Formula, Space group, Case, Theory, Calculated maximum gap around the Fermi energy [eV], Calculated electronic gap between occupied and empty levels [eV], experiment
CdZn4S5, Cm, -, PBEsol+D3, 1.736, 1.736, "CdZn4S5 (alloy, F-43m): band gap 3.25 eV (film, 190 nm, optical absorption)"
PbLa2TiO6, R-3, "Bi_Ti, 1 in 4", PBEsol+U, 1.133, 0.000, -
TiSiC2, P3m1, under +2% of biaxial strain in the (0001) plane (on the ordered crystal's own axes), HSE06, 2.057, 2.057, -
GeSi3O8, Cmmm, "Vac_O^0 (site 2 of 3), 24-atom cell", HSE06@PBE, 4.148, 4.148, -